Calculated properties

Formula & Space group & System & Theory & Remark & Result & experiment \\
\hline
Li$_{2}$NiIn & No. 216 & - & PBE & - & density of states within about 0.2 eV of the Fermi level 0.456 states/eV per atom; mean Fermi velocity 6.917 10⁵ m/s & - \\
Al3P2As & I-4m2 & - & PBE+D3(BJ) & - & computed smallest direct gap 1.847 eV & - \\
MoVS$_{2}$Se$_{2}$ & No. 156 & - & PBE+D3(BJ) & - & magnetic moment 0.13 μB per atom & - \\
PbSi$_{3}$ & No. 42 & - & PBEsol & doubtful & density of states within about 0.2 eV of the Fermi level 0.074 states/eV per atom & - \\
ScGaO$_{3}$ & No. 8 & -0.8% biaxial strain in the (010) plane & PBE & - & energy relative to the unstrained cell 1.453 meV/atom; mean in-plane stress, positive in tension -2.524 GPa & - \\
Ti$_{3}$Ta$_{3}$Al$_{2}$C$_{4}$ & No. 156 & - & PBEsol & - & density of states within about 0.4 eV of the Fermi level 0.319 states/eV per atom & - \\
InAl$_{3}$O$_{6}$ & No. 146 & +3% biaxial strain in the (11-20) plane, other dimensions held & HSE06@PBE & - & computed smallest direct gap 5.016 eV & - \\
Zn3STe2 & C222 & +1.2% biaxial strain in the (001) plane & PBEsol & - & lattice constant a 5.903 Å; lattice constant b 17.64 Å; lattice constant c 5.738 Å; density 5.373 g/cm³; mean distance to the nearest neighbour 2.457 Å; shortest distance from Zn to its first shell of neighbours 2.380 Å & - \\
CdZnSe$_{2}$ & No. 8 & - & LDA & - & hole mass (harmonic mean over directions) 0.170 m_e & - \\
Eu$_{3}$Ga & No. 225 & - & PBEsol & - & density 8.011 g/cm³; mean distance to the nearest neighbour 3.283 Å; lattice constant a 7.582 Å; mean distance from the Eu site to its 8 nearest neighbours 3.283 Å & - \\
LaYCr$_{2}$O$_{6}$ & No. 146 & - & PBEsol & - & largest spin moment on one atom 2.419 μB; hole mass (harmonic mean over directions) 5.035 m_e & - \\
HgZnSSe & No. 160 & -1.2% uniaxial strain along [0001] & PET-OMAD-S (machine-learned potential) & - & volume 23.6 Å³ per atom & - \\
AgCuAl2 & Imm2 & - & PBE & - & computed band gap 0.00 eV & - \\
FePO4 & P6422 & - & HSE06 & not the ground state & largest spin moment on one atom 4.206 μB & FePO4 (Pnma): ordered moment = 4.15 μB (for Fe, at 2 K, by neutron diffraction, on a powder) \\
WMoS4 & - & sheet, on the lattice of WMoSe4 & PBEsol & - & electron affinity 4.81 eV & - \\
InAu3O2 & Pmma & +1.5% uniaxial strain along [001] & r²SCAN & - & lattice constant a 7.560 Å; lattice constant b 6.106 Å; lattice constant c 5.033 Å; density 10.54 g/cm³; mean distance to the nearest neighbour 2.095 Å; shortest distance from In to its first shell of neighbours 2.386 Å & - \\
wurtzite GaN & P63mc & +0.75% biaxial strain in the (0001) plane & PBE & - & energy relative to the unstrained cell 1.478 meV/atom; mean in-plane stress, positive in tension 2.569 GPa & - \\
KSbO$_{2}$S & No. 99 & +4.5% shear strain between [001] and [110] & PBE & doubtful & density of states within about 0.2 eV of the Fermi level 0.298 states/eV per atom & - \\
HfZrCSe & R3m & - & SevenNet-0 (machine-learned potential) & without LO-TO splitting & highest zone-center phonon 431 cm⁻¹ & - \\
Rb$_{2}$PtF$_{6}$ & No. 164 & +1.5% shear strain between [11-20] and [1-100] & PBE & - & lowest optical phonon at the zone centre (negative if imaginary) 49.89 cm⁻¹; mean electronic relative permittivity 2.329; long-wavelength refractive index (mean over directions) 1.526 & unstrained Rb2PtF6 (P-3m1): refractive index = 1.541 (single crystal, middle principal value) \\
Ag2CuAl & P3m1 & -1.6% uniaxial strain along [11-20] & PBE+D3 & doubtful & mean Fermi velocity 9.414 10⁵ m/s & - \\
ScB$_{5}$P$_{6}$ & No. 38 & on the lattice of AlB5P6 & vdW-DF-cx & - & computed band gap 0.00 eV & - \\
tetragonal LaOBiS$_{2}$ & - & +1.5% uniaxial strain along [110] & PBE+rVV10L & - & hole mass (harmonic mean over directions) 1.768 m_e & - \\
HfSi$_{5}$C$_{6}$ & No. 156 & - & HSE03 & - & computed band gap 1.56 eV & - \\
NbWSi & No. 189 & - & WC & without LO-TO splitting & highest zone-center phonon 482 cm⁻¹ & - \\
InSb3S6 & - & sheet & PBEsol & doubtful & electron affinity 4.82 eV & - \\
SnGeSe2 & Pmn21 & - & LDA & doubtful: it includes the strain energy of another functional's geometry & formation energy -0.30 eV per atom & - \\
HfTi$_{2}$Se$_{6}$ & - & atomically thin sheet & PBEsol & - & work function 5.33 eV & - \\
Mn$_{2}$SSe & No. 12 & +0.8% uniaxial strain along [001] & PBEsol & - & lattice constant a 6.280 Å; lattice constant b 3.652 Å; lattice constant c 6.393 Å; density 5.320 g/cm³; mean distance to the nearest neighbour 2.542 Å; shortest distance from S to its first shell of neighbours 2.510 Å & - \\
Ba$_{3}$IrMn$_{2}$O$_{9}$ & No. 160 & -4.5% biaxial strain in the (0001) plane & RPBE & doubtful & density of states within about 0.4 eV of the Fermi level 0.310 states/eV per atom; spin polarisation near the Fermi level -31.98 % & - \\
Ca$_{2}$Pb$_{3}$Sn$_{3}$ & No. 115 & - & PET-MAD-S 1.6 (machine-learned potential) & - & volume 28.3 Å³ per atom & - \\
Ca$_{2}$BiTaO$_{6}$ & No. 87 & at 8 GPa & optB88-vdW & - & hole mass (harmonic mean over directions) 0.514 m_e & - \\